First-principles data

MgZn2HgSe2Te2 (Pm)
functional: MACE-MPA-0 (machine-learned potential)
energy of formation: -0.58 eV/atom

Ge$_3$Sn$_3$Si$_2$ (#8)
functional: PET-MAD-S 1.6 (machine-learned potential)
energy of formation: 0.06 eV/atom

L12 Pt$_3$Cr (#221)
functional: SevenNet-0 (machine-learned potential)
volume: 15.1 Å³/atom
measured: volume = 14.52 Å³/atom (diffraction)

W$_4$SeS$_7$ (#8)
functional: GFN1-xTB (tight binding)
mean electron mass: 0.61 m_e

sodium aurate (#63), substitutional nickel on the gold site, 1 of 8 replaced
functional: DFT (PBEsol)
substitution energy: -1.29 eV

stibnite antimony trisulfide (#62)
functional: hybrid DFT (HSE06)
calculated widest gap near the Fermi level: 1.837 eV
calculated gap between filled and empty levels: 1.837 eV
measured: band gap = 1.7 eV (antimonite)

AsSeCl (#12), free-standing 2D crystal, 3L
functional: rVV10
calculated smallest direct gap: 1.325 eV

NiPd$_3$Se$_4$ (#84), neutral nickel vacancy, calculated in a cell of 32 atoms
functional: hybrid DFT (HSE06)
remark: doubtful: the average over energy may be far from the value at the Fermi level itself, and can even change the other way
density of states within about 0.4 eV of the Fermi level: 0.200 states/eV per atom

(110) Ni$_3$PtCo surface (#107), 3.6-Å-thick slab
functional: hybrid DFT (HSE06)
net moment: 1.09 μB/atom

(10-10) InCu$_5$ surface (#189), 4.0-Å-thick slab
functional: SG4
work function: 4.24 eV

(11-20) Si$_3$CGe$_2$ surface (#156), 5.5-Å-thick slab
functional: rev-vdW-DF2
remark: doubtful: it includes the strain energy of another functional's geometry
surface energy: 0.84 J/m2

CoCa$_2$Si$_2$O$_7$ (#113)
functional: DFT (PBEsol)
largest spin moment on one atom: 2.411 μB
measured: ordered moment = 3.1 μB (melilite (averaged tetragonal structure), single crystal, for Co, 2 K, single-crystal neutron diffraction)